Simulation summary

orthorhombic HgO, -1.6% equibiaxial strain in (010) / DFT-LDA (remark: doubtful: it relaxed to a cell whose proportions differ from the given one's by over 8%) / volume 14 Å³ per atom [experiment: unstrained HgO (Pnma): volume = 16.07 Å³/atom (diffraction)]
SrCo$_3$ (#166) / hybrid DFT (HSE06) / electronic DOS in a window of about ±0.2 eV centered on the Fermi energy 0.538 states/eV per atom / electron spin polarization in an energy window around E$_F$ -42.97 % / largest on-site spin moment 2.055 μB
CIN (#160), P = 1 GPa / r2SCAN+D3(BJ)-ATM+SOC / m$_e$* 0.89 m_e
Pd2AuTl (P42/mmc) / DFT (r2SCAN) / volume 17 Å³ per atom
zinc blende HgSe (#216), fixed CdSe cell / DFT-LDA / computed electronic band gap 0.0 eV [experiment: unstrained HgSe (F-43m): band gap = 0.0 eV (zero-gap material)]
LaYCu$_4$Si$_4$ (#65) / HISS / computed electronic band gap 0.0 eV
Mg$_6$CuGa (#38), shear strain of +0.75% between the [100] and [010] directions / DFT (r2SCAN) / strain energy per atom 0.082 meV atom⁻¹ / τ 0.201 GPa
HgCdSeTe (P3m1) / DFT (r2SCAN) / D$_{calc}$ 6.660 g/cm3 / nearest-neighbor distance averaged over all atoms 2.737 Å / a-axis length 4.506 Å / c lattice constant 14.74 Å / average distance from the Cd site to its 4 nearest neighbors 2.780 Å
Ag$_4$IrPtNi$_2$Al$_8$ (#42) / DFT (r2SCAN) / reflectance at 589 nm 54.49 % / index of refraction at 589 nm 2.918 / optical constant k at λ = 589 nm 3.209 / index of refraction at 193 nm 1.385 / optical constant k at λ = 193 nm 1.832
Cs$_2$UO$_2$Cl$_4$ (#12), (001) in-plane biaxial strain of +2.25%, no out-of-plane cell relaxation / LDA+U (remark: doubtful) / m$_e$* 8.64 m_e
TaPtSe2Te2 (P-3m1) / PBEsol+SOC / electronic DOS in a window of about ±0.2 eV centered on the Fermi energy 0.452 states/eV per atom
CrPt2In (P4/mmm), +1.2% biaxial strain in the (001) plane / MACE-MPA-0 (machine-learned potential) / strain energy per atom 1.983 meV atom⁻¹ / avg. in-plane stress (+ = tension) 1.544 GPa
C$_{24}$H$_{18}$NPS (#2), P = 1 GPa / DFT-LDA / hole eff. mass (directional harmonic avg.) 3.613 m_e
Sr2Ag2MnO2Se2 (I4/mmm) / DFT (r2SCAN) / heat of formation -1.7 eV/atom
wurtzite-stannite Cu2ZnGeS4, -1.6% uniaxial strain along [010] / DFT (r2SCAN) / distance from Cu to its farthest first-shell neighbor 2.295 Å / average strain perpendicular to the loading direction 0.463 %
Ti$_4$GeN$_2$ (#63) / DFT (r2SCAN) / heat of formation -1.4 eV/atom
VFe (#74) / DFT (PBEsol) / heat of formation -0.1 eV/atom
Cd$_4$ZnO$_5$ (#160), P = 2 GPa / hybrid DFT (HSE06) / computed E$_g$ (direct) 1.064 eV / median energy of optical transitions 5.030 eV [experiment: Cd0.8Zn0.2O (alloy, Fm-3m): optical gap = 2.52 eV (film, Optical gap)]
Ca$_7$Sb$_3$O$_2$ (#139) / DFT-LDA / heat of formation -1.9 eV/atom
Ni$_3$Pd$_3$Sn$_2$ (#11), shear strain of +4.5% between the [001] and [010] directions / DFT (PBEsol) / electronic DOS in a window of about ±0.4 eV centered on the Fermi energy 0.689 states/eV per atom / strain energy per atom 5.674 meV atom⁻¹ / τ 2.768 GPa
hexagonal close-packed Ar, P = 1 GPa / MS1 / m$_e$* 0.56 m_e [experiment: Ar (solid, Fm-3m) at ambient pressure: electron mass = 0.5 m_e (from Wannier series of Xe impurity, impurity exciton spectra)]
C$_{16}$H$_{11}$BrO (#14), P = 3 GPa / rVV10 (remark: doubtful: the cell isn't fully relaxed) / hole eff. mass (directional harmonic avg.) 2.871 m_e
Zn6S3Se2Te (R3m) / Stillinger-Weber (force field) / lowest ω$_{opt}$(Γ) (< 0 if imaginary) 37.92 cm^-1
CdHg$_2$ZnTe$_4$ (#115) / r2SCAN+rVV10+SOC / heat of formation -0.3 eV/atom